Calculated properties

Formula  Space group  System  Theory  Result  expt.
Cs3TaTe4  I-43m, No. 217  -  r²SCAN+rVV10  ρ_calc 4.84 g cm⁻³; decomposition energy (negative if stable) 62 meV/atom; E_coh 3.57 eV per atom  -
OsO2F  Imma, No. 74  -  r²SCAN+rVV10  atomic volume 12.7 A^3/atom  -
KTaSeF4  Cc, No. 9  -  r²SCAN+rVV10  calculated minimum vertical gap between the valence and conduction bands 2.41 eV  -
LiBa2CuAs2  P-6m2, No. 187  -  r²SCAN  atomic volume 26.0 A^3/atom  -
InBi  P4/nmm  -  r²SCAN+rVV10  atomic volume 30.6 A^3/atom  volume = 29.88 Å³/atom (diffraction)
BaPtC3  P6/mmm, No. 191  -  GGA-PBEsol  phonon contribution to the resistivity at T = 300 K along the best-conducting axis 4.81 μΩ·cm; electrical resistivity anisotropy ratio (max/min) 20.71; phonon-limited electrical resistivity at 77 K from the Ziman formula 1.17 μΩ·cm; temperature coefficient of the phonon-limited resistivity at 300 K 0.483 % per K; Drude scattering time τ at 300 K 41.8 fs; PBEsol plasma energy 4.08 eV  -
Na7Pd3As2  P-3m1, No. 164  -  r²SCAN  atomic volume 26.2 A^3/atom  -
KAuPo2  P4/mbm, No. 127  -  HSE  calculated band gap 0.74 eV  -
AgPd2Te3Se3  R3, No. 146  -  LDA  E_f -0.25 eV per atom  -
KAcS2  P63/mmc, No. 194  -  r²SCAN+rVV10  E_f -2.18 eV per atom  -
Sb2TeSe2  Cm, No. 8  -  rev-vdW-DF2  E_f -0.13 eV per atom  -
MgHfBi  P4/nmm  -  r²SCAN  spin polarization of the current (negative for minority spin) 0.0 %; smallest unscreened plasma frequency for any polarisation direction 0.27 eV; maximum directional plasma frequency ωp,max 4.48 eV; ρλ 23.9 10⁻¹⁶ Ω m²; best-axis resistivity scaling figure of merit ρ0 × λ 16.0 10⁻¹⁶ Ω m²; RMS Fermi velocity vF,rms 6.23 10⁵ m/s  -
Zr2TiN3  Immm, No. 71  -  r²SCAN  atomic volume 11.3 A^3/atom  -
Rb2Te7  P4/m, No. 83  -  r²SCAN+rVV10  total magnetic moment per atom 0.00 μB per atom  -
CsSeO2F  Cm, No. 8  -  r²SCAN  ρ_calc 4.30 g cm⁻³; E_coh 3.63 eV per atom  -
Sc2Rh3Zn  P-3m1, No. 164  -  r²SCAN  electrical resistivity at 300 K 6.2 μΩ·cm  -
TlMnF3  Pm-3m  -  r²SCAN  ρ_calc 6.94 g cm⁻³; decomposition energy (negative if stable) -25 meV/atom; E_coh 4.13 eV per atom  density = 6.79 g/cm³ (cubic perovskite)
Fe2CoGa  F-43m, No. 216  -  r²SCAN  total magnetic moment per atom 1.60 μB per atom  Fe2CoGa (L2_1, Fm-3m): saturation moment per atom = 1.27 μB
PSI  P21/c, No. 14  -  the Bethe-Salpeter equation (on r²SCAN's bands)  BSE binding energy of the lowest singlet exciton 0.282 eV; splitting between the lowest singlet and the lowest bright exciton 74 meV; exciton singlet–triplet splitting 189.8 meV  -
Zn2PI  I-42d  -  r²SCAN+rVV10  E_f -0.43 eV per atom  -
BaSnS2  P21/c, No. 14  -  DD-r²SCANH with spin-orbit coupling  calculated band gap 2.74 eV  band gap = 2.4 eV (monoclinic)
BiSbTeS2  Pnma, No. 62  -  r²SCAN+rVV10  ε(0) 52.5  -
Li3NiNCl  Pmmm, No. 47  -  r²SCAN  atomic volume 14.1 A^3/atom  -
cesium hexabromobismuthate(III)  P42/m, No. 84  -  a fit to the RPA's screening (on r²SCAN's bands)  inverse screening length 1.16 Å⁻¹  -
NbSiSb  P4/nmm  -  r²SCAN  E_f -0.46 eV per atom  -
LiScSi  P-62m, No. 189  -  r²SCAN  α_sol (flat surface) 49 %; plasmonic quality factor −ε1/ε2 at 633 nm 0.00; power reflection coefficient at 633 nm 55 %; luminous transmittance in daylight (10 nm film) 20 %; reflectance difference between polarizations at 633 nm 4 points; average interband ε2 from 800 to 2500 nm 16.5  -
LiLu2Te3  Immm  -  linear response in PBEsol  electron-phonon interaction constant λ 0.37  -
CsYZnSe3  Cmcm, No. 63  -  HSE  E_f -1.62 eV per atom  -
Ti2Sn  P63/mmc, No. 194  -  r²SCAN+rVV10, from the optical spectrum  ωp,intra 1.69 eV  -
Ac2GaRhO6  R-3, No. 148  -  r²SCAN  E_f -2.66 eV per atom  -
Re3SnAs6  Cmce, No. 64  -  r²SCAN+rVV10  E_f -0.12 eV per atom  -
KBeSb  P-6m2  temperature: 300, grain: 50, mass of: Be, mass: 65.4  Boltzmann equation in r²SCAN, with Be's mass set to 65.4  share of κ_lat due to interband phonon tunnelling at 300 K (r2SCAN, Boltzmann equation, mass substitution on one element) 1 %; 4-phonon to total scattering rate ratio τ_4ph⁻¹/τ_tot⁻¹ for heat-carrying modes with one element's mass rescaled (phonon BTE, r2SCAN, 300 K) 12 %; Λ50 at 300 K (phonon BTE, r2SCAN, mass of one element changed) 36.6 nm; mean LTC at 300 K and 50 nm grain size from BTE calculations with the r2SCAN meta-GGA after changing one element's atomic mass 3.47 W/mK  -